[r2SCAN] Ga5Y4Ge (space group #12), in the Y4Si5Ge lattice: theoretical VBM–CBM gap = 0.00 eV
[HSE06] Ir2TaMg (space group #225): electronic density of states near the Fermi level (within about 0.2 eV) = 0.619 states/eV per atom, average Fermi velocity = 5.533 10⁵ m/s
[r2SCANh] paraelectric lithium tantalate: theoretical minimum vertical band gap = 4.629 eV; vs lab value: LiTaO3 (R3c): smallest direct gap 4.9 eV (298 K)
[PBEsol] CrMnP2 (space group #194) (remark: without LO-TO splitting): highest optical phonon frequency at Γ = 443 cm⁻¹
[PBEsol] GeBi2S2Te2 (space group #25), at a pressure of 0.5 GPa: volume per atom = 28.4 Å³ per atom
[PBEsol] rutile SnO2 (space group P42/mnm): frequency of the lowest Γ-point optical mode (negative values denote imaginary frequencies) = 103.0 cm⁻¹
[r2SCAN] Cd3Mg3S4Se2 (space group #156), (0001) plane strained biaxially by -1.5%: hole effective mass (harmonic mean over directions) = 0.515 m_e, strain energy = 3.552 meV per atom, average in-plane stress (tensile positive) = -1.424 GPa
[MACE-MPA-0 (machine-learned potential)] Bi2Al2Ca (space group #194): incompressibility = 39 GPa
[PBEsol] aluminium telluride (Al2Te3) (space group #109), ε_[110] = +1.2%, uniaxial: volume per atom = 34.5 Å³ per atom
[LDA] Pt2VSnSe8 (space group #10): electronic density of states near the Fermi level (within about 0.4 eV) = 0.402 states/eV per atom, spin polarisation in the vicinity of the Fermi level = 38.90 %, maximum atom-resolved spin moment = 1.279 μB
[PBEsol] CuPt5Si (space group #123): incompressibility = 241 GPa
[optPBE-vdW] NbCaBa2S6 (space group #12), at a pressure of 1 GPa: electronic density of states near the Fermi level (within about 0.2 eV) = 0.746 states/eV per atom
[rigid-ion Morse (force field)] Ba3ZrTi2O9 (space group Pmm2) (remark: doubtful): volume per atom = 13.5 Å³ per atom
[PBEsol] Rh4Au2Ni5 (space group P-1): electronic density of states near the Fermi level (within about 0.4 eV) = 1.597 states/eV per atom, spin polarisation in the vicinity of the Fermi level = -18.89 %, maximum atom-resolved spin moment = 0.520 μB
[HSE06] tungstic oxide (WO3) (space group #221), +3% [110]/[001] shear strain: theoretical minimum vertical band gap = 2.731 eV, strain energy = 2.975 meV per atom, shear stress = 2.329 GPa; vs lab value: unstrained WO3 (P21/c): smallest direct gap 3.5 eV (direct optical gap, photoelectrochemical)
[MACE-MPA-0 (machine-learned potential)] Zn3HgSe2Te2 (space group #160) (remark: without LO-TO splitting): highest optical phonon frequency at Γ = 203 cm⁻¹
[r2SCAN] RhV (space group #123), ε_[100] = +1%, uniaxial: unit-cell parameter c = 3.606 Å, ρ = 9.491 g cm⁻³, avg. NN distance r_NN = 2.643 Å, smallest first-neighbour distance of vanadium = 2.643 Å, longest V bond length in the first coordination shell = 2.746 Å, strain averaged over the two transverse directions = -0.270 %; vs lab value: unstrained RhV (P4/mmm): a = 2.749, c = 3.595 Å (diffraction)
[vdW-DF-C09] Zn2Rh3Ba (space group #191): volume per atom = 17.8 Å³ per atom
[r2SCAN+D3(BJ)] C16H22Se8 (space group #2): hole effective mass (harmonic mean over directions) = 2.966 m_e, G_VRH = 2.91 GPa, VRH Young's modulus = 7.80 GPa, Voigt-Reuss-Hill Poisson ratio ν_VRH = 0.342
[r2SCAN] c-Zr3N4 (space group I-43d): a-axis lattice constant = 6.776 Å, ρ = 7.038 g cm⁻³, avg. NN distance r_NN = 2.219 Å; vs lab value: a = 6.74 Å (cubic (c-Zr3N4)), density 7.15 g/cm³ (cubic (c-Zr3N4))
[HSE06@PBE] strontium sulfite (SrSO3) (space group #11): theoretical VBM–CBM gap = 5.97 eV
[LDA] CrRaS2 (space group #129): frequency of the lowest Γ-point optical mode (negative values denote imaginary frequencies) = 43.52 cm⁻¹
[r2SCAN+SOC] Rh3IrMo8Nb4 (space group #8), (001) plane strained biaxially by -1.5%: electronic density of states near the Fermi level (within about 0.4 eV) = 1.001 states/eV per atom
[rVV10] C3H6N8 (space group #2), at a pressure of 2 GPa (remark: doubtful: the cell isn't fully relaxed; without LO-TO splitting): highest optical phonon frequency at Γ = 3368 cm⁻¹
[TM] Co2BaGe (space group #194), at a pressure of 6 GPa: electronic density of states near the Fermi level (within about 0.2 eV) = 1.216 states/eV per atom, spin polarisation in the vicinity of the Fermi level = -39.76 %, maximum atom-resolved spin moment = 1.231 μB
[PET-OMat-S (machine-learned potential)] AlIn2Sb2As (space group #156): volume per atom = 32.1 Å³ per atom
[PBEsol] Ga3In3P5As (space group #156), ε_[1-100] = -2%, uniaxial: strain energy = 3.036 meV per atom, uniaxial stress (+ tensile, − compressive) = -2.035 GPa
[r2SCAN+D3(BJ)] Hf3PtS4Te4 (space group P2/m): ΔE_f = -1.03 eV/atom
[RS-DDH] potassium cyanide (KCN) (space group #160), at a pressure of 10 GPa: theoretical VBM–CBM gap = 7.83 eV
[r2SCAN] Na2LiF4 (space group #227): ΔE_f = -2.46 eV/atom
[r2SCAN+SOC] ZnPd2MgSr (space group #119): electronic density of states near the Fermi level (within about 0.2 eV) = 0.347 states/eV per atom
[HSE06+D3] C6H6N2O5 (space group #14): smallest first-neighbour distance of nitrogen = 1.045 Å, longest N bond length in the first coordination shell = 1.280 Å